| Formula | Space group | System | Method | Remark | Result | experiment |
|---|---|---|---|---|---|---|
| hexagonal ZnIr$_3$ | No. 187 | - | GGA-PBEsol | - | unit-cell edge length a 2.724 angstrom; length of lattice vector c 8.667 angstrom; ρ$_{calc}$ 19.14 g/cm3; mean nearest-neighbor separation 2.665 angstrom; minimum distance between any two atoms 2.652 angstrom | - |
| orthorhombic PtSi | - | - | r²SCAN | doubtful: the k-mesh, or the interpolation on it, may be too coarse | unit-cell edge length a 5.600 angstrom; length of lattice vector b 3.622 angstrom; length of lattice vector c 5.944 angstrom | a = 5.577, b = 3.587, c = 5.916 Å (diffraction, on the paper's own axes) |
| trigonal Zr$_2$O | No. 164 | point defect N$_{\mathrm{O}}$, 1 in 9 | r²SCAN | - | unit-cell edge length a 3.283 angstrom; length of lattice vector c 5.183 angstrom; mean distance between the dopant and its 6 nearest neighbours 2.281 angstrom; volume change per atom 0.202 % | - |
| trigonal Mo$_2$Ta$_2$Se$_5$Te$_3$ | No. 156 | point defect I$_{\mathrm{Te}}$ (site 1 of 3), 1 in 9 | r2SCAN+rVV10 | - | unit-cell edge length a 3.464 angstrom; length of lattice vector c 26.92 angstrom; mean distance between the dopant and its 3 nearest neighbours 2.802 angstrom; volume change per atom -0.030 % | - |
| δ′-Ti$_2$N | - | point defect In$_{\mathrm{Ti}}$, 1 in 20 | r²SCAN | - | unit-cell edge length a 4.157 angstrom; length of lattice vector c 8.851 angstrom; mean distance between the dopant and its 3 nearest neighbours 2.326 angstrom; volume change per atom 1.355 % | - |
| orthorhombic Al$_5$GaPAs$_5$ | No. 25 | point defect Ge$_{\mathrm{P}}$, 1 in 4 | r²SCAN | - | unit-cell edge length a 4.003 angstrom; length of lattice vector b 3.984 angstrom; length of lattice vector c 17.00 angstrom; mean distance between the dopant and its 4 nearest neighbours 2.454 angstrom; volume change per atom 0.656 % | - |
| monoclinic Ti$_4$LaCa$_3$O$_{12}$ | No. 6 | - | r²SCAN | - | unit-cell edge length a 5.423 angstrom; length of lattice vector b 7.715 angstrom; length of lattice vector c 5.480 angstrom | - |
| monoclinic VAgSrTe$_3$ | No. 11 | - | GGA-PBEsol | - | unit-cell edge length a 7.899 angstrom; length of lattice vector b 4.189 angstrom; length of lattice vector c 9.812 angstrom; ρ$_{calc}$ 6.686 g/cm3; mean nearest-neighbor separation 2.840 angstrom; angle between the a and c axes of the conventional cell 105.7 degrees | - |
| monoclinic VNb$_4$C$_5$ | No. 12 | - | r²SCAN | - | unit-cell edge length a 10.39 angstrom; length of lattice vector b 3.129 angstrom; length of lattice vector c 7.667 angstrom; ρ$_{calc}$ 7.385 g/cm3; mean nearest-neighbor separation 2.171 angstrom; angle between the a and c axes of the conventional cell 119.5 degrees | - |
| cubic SnCu$_5$ | No. 216 | point defect Cd$_{\mathrm{Sn}}$, 1 in 4 | r²SCAN | - | unit-cell edge length a 6.846 angstrom; mean distance between the dopant and its 16 nearest neighbours 2.853 angstrom; volume change per atom -0.201 % | - |
| MgGa | Cmcm | Pb substituting for Mg, 1 in 12 | r²SCAN | - | unit-cell edge length a 4.074 angstrom; length of lattice vector b 9.682 angstrom; length of lattice vector c 4.098 angstrom; mean distance between the dopant and its 7 nearest neighbours 2.997 angstrom; volume change per atom 2.755 % | - |
| monoclinic SnHgCu$_2$SSe$_3$ | No. 8 | point defect In$_{\mathrm{Sn}}$, 1 in 4 | r²SCAN | - | unit-cell edge length a 8.156 angstrom; length of lattice vector b 8.166 angstrom; length of lattice vector c 7.001 angstrom; mean distance between the dopant and its 4 nearest neighbours 2.570 angstrom; volume change per atom -0.180 % | - |
| monoclinic Pb$_2$BaTe$_3$ | No. 12 | - | r²SCAN | - | unit-cell edge length a 8.221 angstrom; length of lattice vector b 4.747 angstrom; length of lattice vector c 11.64 angstrom; ρ$_{calc}$ 6.830 g/cm3; mean nearest-neighbor separation 3.331 angstrom; average distance from Pb to its 6 nearest neighbors 3.303 angstrom | - |
| tetragonal AgPd$_2$Sc | No. 123 | point defect Li$_{\mathrm{Ag}}$, 1 in 8 | r²SCAN | - | unit-cell edge length a 4.139 angstrom; length of lattice vector c 3.774 angstrom; mean distance between the dopant and its 12 nearest neighbours 2.820 angstrom; volume change per atom -0.487 % | - |
| tetragonal PbCu$_{12}$Pt$_4$Sr$_8$As$_{15}$ | No. 119 | - | r²SCAN | - | unit-cell edge length a 8.783 angstrom; length of lattice vector c 19.98 angstrom | - |
| monoclinic TiWO$_4$ | No. 4 | - | r²SCAN | - | unit-cell edge length a 4.876 angstrom; length of lattice vector b 4.764 angstrom; length of lattice vector c 5.254 angstrom; ρ$_{calc}$ 8.257 g/cm3; mean nearest-neighbor separation 1.974 angstrom; angle between the a and c axes of the conventional cell 102.9 degrees | - |